First-principles data

GeSi₃ (space group P6̄m2, No. 187), boron on the silicon site (B_Si) (site 1 of 3), 1/24 substitution by r2SCAN+rVV10 (remark: doubtful: it includes the strain energy of another functional's geometry) -> substitutional energy 0.88 eV
Sn4S7O (space group P1) by MACE-MPA-0+D3(BJ) (machine-learned potential) -> formation energy -0.51 eV per atom
Zr₆FeTe₂ (space group P31m, No. 157), bromine on the tellurium site (Br_Te), 1/6 substitution by DFT (r2SCAN) -> density of states N(E) averaged over approximately E_F ± 0.4 eV 0.792 states/eV per atom
TeSe₁₁ (space group C2, No. 5) by DFT (LDA) -> electron band mass 0.17 m_e
HfZr3O8 (space group I-42m), neutral O vacancy (next to 1 Hf and 1 Zr), 24-atom cell, from the pure elements by DFT (PBEsol) (remark: doubtful: it includes the strain energy of another functional's geometry) -> energy of formation 6.19 eV
Ge5Si (space group R3), neutral Si vacancy (site 2 of 2), 24-atom cell, Si-rich by DFT (PBE) (remark: doubtful) -> energy of formation 2.04 eV
Y₂Sc₃N₅, (100) surface slab, around 10 Å thick, {211} surface in the parent cubic setting, substitutional Lu on the outermost Y sites by DFT (PBEsol) -> ionization potential (IP) 3.38 eV
C₃Si₃N₈ (space group Pm, No. 6), neutral nitrogen monovacancy (V_N) (site 4 of 8), 42-atom simulation cell by DFT (PBEsol) -> average outward breathing displacement of the defect's nearest neighbours 0.225 Å, maximum host-atom displacement 0.264 Å
VFe (space group Pm3̄m, No. 221) by MACE-MPA-0 (machine-learned potential) -> volume 11.9 Å^3/atom; vs experiment: volume 12.32 Å³/atom (diffraction)
PbS, neutral sulfur monovacancy (V_S) in a sheet, 36-atom simulation cell by HSEsol (remark: doubtful) -> E_vac − E_CBM 2.66 eV
BN(110) (space group F4̄3m, No. 216), 11.5 Å thick layer by PET-OMAD-S (machine-learned potential) -> surface energy γ 3.03 J/m^2
zinc blende InSb(110), 14.1 Å thick layer by DFT (r2SCAN) -> E_vac − E_CBM 4.06 eV; vs experiment: electron affinity 4.59 eV (single crystal, (110) face, photoelectric threshold minus gap)
Sc₃InN₄(112̄0) (space group R3̄m, No. 166), 8.0 Å thick layer by PBE0 -> ionization potential (IP) 4.48 eV
rock-salt MgSe (space group Fm-3m), (001) surface, 13.6 Å film by HSE06@PBE -> E_vac − E_CBM 3.14 eV
ZrSiC₂ (space group P3m1, No. 156) by DFT (PBE) -> unit-cell edge length a 3.323 Å, unit-cell parameter c 16.84 Å
CuCrGe₂O₆ (space group R3, No. 146), titanium on the chromium site (Ti_Cr), 1/4 substitution by DFT (PBE) -> calculated maximum bandgap in the neighbourhood of the Fermi energy 0.350 eV, calculated occupied-unoccupied gap 0.000 eV
Ta₂NbSi₆(001) (space group C222, No. 21), 6.6 Å thick layer by DFT (PBEsol) -> density of states N(E) averaged over approximately E_F ± 0.2 eV 0.843 states/eV per atom
BeSnAs₂ (space group R3m, No. 160) by DFT (LDA) -> unit-cell edge length a 3.923 Å, unit-cell parameter c 19.34 Å, calculated density 5.364 g cm⁻³, average nearest-neighbor distance ⟨d_NN⟩ 2.355 Å, shortest interatomic distance d_min 2.289 Å
ScAlO3 (space group R32) by SevenNet-l3i5 (machine-learned potential) -> volume 10.3 Å^3/atom; vs experiment: ScAlO3 (Pnma): volume 9.30 Å³/atom (283 K, diffraction)
Hf₄ZnSn(010) (space group C2/m, No. 12), 5.4 Å thick layer by DFT (PBE) -> electron work function 3.59 eV
In2AlSb3 (space group I-4m2), (100) surface, 4.6 Å film by DFT (PBE) -> E_vac − E_CBM 3.80 eV
TaNbAsP (space group P3m1), (11-20) surface, 5.1 Å film by DFT (PBE) -> surface energy γ 1.94 J/m^2
Ti₃VO₈ (space group Cm, No. 8) by DFT (PBE) -> formation energy -2.86 eV per atom
Pb₂SnTiO₆(100) (space group I4/m, No. 87), 8.5 Å thick layer by DFT (PBE) -> E_vac − E_CBM 4.10 eV